HSE06@PBE run on CdZnS2 in P3m1, +3% biaxial strain in the (10-10) plane, other dimensions held finished: calculated smallest direct gap = 2.068 eV
DFT (PBE) run on ZrHfPbBaO₆ in No. 47 finished: calculated smallest direct gap = 3.688 eV
PBE0 run on silver antimony disulfide in No. 160 finished: calculated smallest direct gap = 2.236 eV [experiment: AgSbS2 (miargyrite, monoclinic, Cc): band gap 1.72 eV (powder, diffuse reflectance spectroscopy)]
r2SCAN+rVV10 run on InRbH₄ in No. 119 finished: calculated smallest direct gap = 3.846 eV
GW (G₀W₀@PBE) run on ilmenite-type LiAsO3 in R-3 finished: calculated smallest direct gap = 6.314 eV
PBE0 run on ordered CeSn₀.₅Si₀.₅O₄ in No. 119, (110) in-plane biaxial strain of +2% finished: calculated smallest direct gap = 3.605 eV
HSE06@PBE run on wurtzite AlN in P63mc, +2.4% uniaxial strain along [11-20], other dimensions held finished: calculated smallest direct gap = 5.240 eV [experiment: unstrained AlN (hexagonal, P63mc): band gap 6.0 eV]
RPBE run on ordered ZrGe₀.₅Si₀.₅O₄ in No. 82 finished: calculated smallest direct gap = 4.224 eV
PBE+D3(BJ) run on BeK₄P₂ in No. 166 finished: calculated smallest direct gap = 1.170 eV
HSE06+D3(BJ) run on GaIn₂P₂As in No. 156 finished: calculated smallest direct gap = 1.001 eV
DFT-LDA run on ScYO3 in R3c finished: calculated smallest direct gap = 4.523 eV
DFT-LDA run on CaNaAsO₄ in No. 62 finished: calculated smallest direct gap = 3.475 eV